Simulation summary

When SnAu2BaSe4 (space group I222) is calculated with r2SCAN and r2SCAN+rVV10 (remark: signs depend on the cell's orientation), the ionic Pockels tensor component r41^ion is 2.97 pm/V, the ionic Pockels tensor component r52^ion is 2.16 pm/V and the ionic Pockels tensor component r63^ion is 0.30 pm/V.

When CaBaTe2 (space group R-3m) (at 300 kelvin) is calculated with r2SCAN+rVV10, the frequency at 50% cumulative lattice thermal conductivity for 100 nm grains is 54 1/cm and the frequency at 90% cumulative lattice thermal conductivity for 100 nm grains is 94 1/cm.

When Al2Cr5C3 (space group R-3m) is calculated with r2SCAN meta-GGA, the closest Cr–C contact distance is 1.98 Å and the closest Cr–Al contact distance is 2.66 Å.

We ran r2SCAN+rVV10 on CuTeSeCl (space group P21/c) and found that its Cu phonon band center is 123 1/cm, its Te phonon band center is 113 1/cm, its Se phonon band center is 145 1/cm and its Cl phonon band center is 162 1/cm.

We ran r2SCAN meta-GGA on L12 Pt3Ti (space group Pm-3m) (at 300 kelvin) and found that its force from third-order IFCs as % of that from second-order IFCs at classical thermal displacements is 17, its percentage share of four-phonon interactions in the scattering of heat-conducting phonons is 8 and its coherence contribution to lattice thermal conductivity in percent is 2.

When CaWO4 (calcium tungstate) (space group P2/c) is calculated with r2SCAN meta-GGA, the static dielectric constant κ is 14. As measured, CaWO4 (I41/a) has a static permittivity of 10.7 (powder, microwave permittivity measurement).

We ran r2SCAN meta-GGA on NaYSiO4 (sodium yttrium orthosilicate) (space group Pnma) (at 300 kelvin) and found that its intragranular κ_lat along the a axis (grain size 100 nm) is 3.3 W/mK, its lattice contribution to the thermal conductivity along b within one grain of size 100 nm is 4.4 W/mK and its intragranular κ_lat along the c axis (grain size 100 nm) is 3.9 W/mK.

When Mo4Zr9O3 (space group P63/mmc) (at 300 kelvin) is calculated with r2SCAN meta-GGA, the frequency ω at which the normalized cumulative κL reaches 50% is 60 1/cm and the frequency ω at which the normalized cumulative κL reaches 90% is 126 1/cm.

When BiCaF5 (space group P21/c) is calculated with r2SCAN meta-GGA (remark: has imaginary modes), the frequency of the most unstable phonon mode is -25 1/cm, the highest lattice vibrational frequency is 491 1/cm and the highest LO phonon frequency at Γ is 491 1/cm.

When Te2Se (space group R3m) is calculated with r2SCAN and r2SCAN+rVV10, the refractive index for light polarized perpendicular to the c axis is 5.204 and the nc is 3.616.

We ran r2SCAN+rVV10 on CeSrK2Se4 (space group P2/m) and found that its √⟨u_a²⟩ of K at 298 K is 0.144 Å, its r.m.s. amplitude of vibration of potassium parallel to the b axis at 298 K is 0.138 Å, its u_rms,∥c(K, 298 K) is 0.129 Å, its √⟨u_a²⟩ of Sr at 298 K is 0.095 Å, its r.m.s. amplitude of vibration of strontium parallel to the b axis at 298 K is 0.099 Å and its u_rms,∥c(Sr, 298 K) is 0.115 Å.

We ran HSE06+SOC on electrons in CuGaS2 (space group Pmn21) and found that its thermoelectric power (TEP) at 300 K with doping of 1e+18 per cubic centimetre is -276 uV/K, its thermoelectric power (TEP) at 300 K with doping of 1e+19 per cubic centimetre is -109 uV/K and its thermoelectric power (TEP) at 300 K with doping of 1e+20 per cubic centimetre is -32 uV/K.

When Y4Te2SeS4 (space group C2/m) (at 600 kelvin) is calculated with r2SCAN+rVV10, the intragranular κ_lat along the a axis (grain size 100 nm) is 1.3 W/mK, the lattice contribution to the thermal conductivity along b within one grain of size 100 nm is 1.0 W/mK and the intragranular κ_lat along the c axis (grain size 100 nm) is 1.3 W/mK.

When Al2Ba3Si2 (space group Immm) is calculated with r2SCAN meta-GGA, the Drude plasma energy is 2.1 eV, the root mean square electron velocity on the Fermi surface is 0.37 ×10⁶ m/s, the ω_log is 15 meV, the ħω̄_2 is 19 meV, the electron-phonon coupling constant λ times mean square phonon energy is 120 meV² and the phonon energy at which the cumulative electron-phonon coupling λ(ω) reaches half its total is 18 meV.

When RuLaF6 (space group Fm-3m) is calculated with r2SCAN and HSE06 (remark: has imaginary modes), the frequency of the highest polar LO mode is 617 1/cm.

When low-barium disilicate is calculated with r2SCAN meta-GGA, the averaged Ba self-IFC is 88 N/m, the averaged Si self-IFC is 772 N/m and the averaged O self-IFC is 345 N/m.